SCAN run on CMoNTi in Cm finished: DOS near E_F (about ±0.4 eV) = 0.369 states/eV per atom
rev-vdW-DF2 run on As6Ga5In in P3m1 finished: heat of formation = -0.3 eV atom⁻¹
PBEsol run on gamma-CuTi, pressurized to 15 GPa finished: mean atomic volume = 13 A^3/atom; vs measured: CuTi (P4/nmm) at ambient pressure: volume 14.22 Å³/atom (diffraction)
PBE run on rocksalt InN, at the lattice parameters of HfN finished: bulk elastic modulus = 265 GPa; vs measured: unstrained InN (Fm-3m): bulk modulus 170 GPa
PBE run on BCoFe3La in P6/mmm finished: highest spin magnetic moment among all atomic sites = 1.950 μ_B
r2SCAN run on O6SnSr2Ti in I4/m finished: heat of formation = -3.0 eV atom⁻¹
PBEsol run on Mo in Fm-3m finished: DOS near E_F (about ±0.2 eV) = 1.205 states/eV per atom, ⟨v_F⟩ = 5.620 10⁵ m/s
PBEsol run on HfS2Se2Zr, atomically thin sheet, under an in-plane biaxial strain of -2% finished: strain energy per atom = 9.558 meV per atom, average in-plane stress σ_2D (+ tensile, − compressive) = -1.941 N/m
r2SCAN run on Co2O6SbSc in R3 finished: magnetization M = 0.0 μ_B/atom
GW (G0W0 from LDA) run on GeO2 in P-3m1 finished: theoretical E_g = 5.2 eV; vs measured: GeO2 (rutile, P42/mnm): band gap 4.68 eV (10 K, optical absorption)
Stillinger-Weber (force field) run on ordered Cd0.625Zn0.375S in Cm (remark: without LO-TO splitting) finished: highest-frequency Γ mode without LO–TO splitting = 439 1/cm
PBEsol run on O6ScSr2Ta in C2/c, +0.5% biaxial strain parallel to (001) (remark: without LO-TO splitting) finished: highest-frequency Γ mode without LO–TO splitting = 821 1/cm
SevenNet-l3i5 (machine-learned potential) run on AsGaInN in R3m, uniaxially strained by +1% along [0001] finished: strain energy per atom = 0.711 meV per atom, uniaxial stress (tension positive) = 1.143 GPa
BLYP run on Mg2S3Se3Zn4 in P3m1 (remark: doubtful: it includes the strain energy of another functional's geometry) finished: heat of formation = -1.0 eV atom⁻¹
rSCAN run on Pb5S4Se in I4/mmm finished: mean atomic volume = 27 A^3/atom
GW (G0W0 from PBE) run on beta-NaS in P63/mmc, at 4 GPa finished: theoretical direct band gap = 2.971 eV
HSE06@PBE run on Cd5ZnS5Se in P2, -3% uniaxial strain along [001] finished: theoretical E_g = 1.9 eV
PBEsol run on alpha-Si3N4 in P31c, +1.8% shear strain between [0001] and [1-100] finished: electron effective mass = 0.71 m₀; vs measured: Si3N4 (amorphous): electron mass 0.5 m_e (film, approximate value)
PBE run on AlGaSc2Se6 in R3 finished: mean atomic volume = 24 A^3/atom
PET-OMat-S+D3(BJ) (machine-learned potential) run on SSeSn in C2/m finished: mean atomic volume = 24 A^3/atom
PBE0@PBE run on ordered Sn0.5Si0.5O2 in Cmmm, +0.75% biaxial strain parallel to (010) finished: theoretical E_g = 4.6 eV
GFN1-xTB (tight binding) run on C2N2NbTi5 in C2, -1% biaxial strain parallel to (001) finished: mean atomic volume = 10 A^3/atom
TPSS run on B2 RuSc in Pm-3m, pressurized to 8 GPa finished: mean atomic volume = 16 A^3/atom; vs measured: RuSc (Pm-3m) at ambient pressure: volume 16.43 Å³/atom (diffraction)
LDA run on YInO3 in R32 finished: heat of formation = -2.9 eV atom⁻¹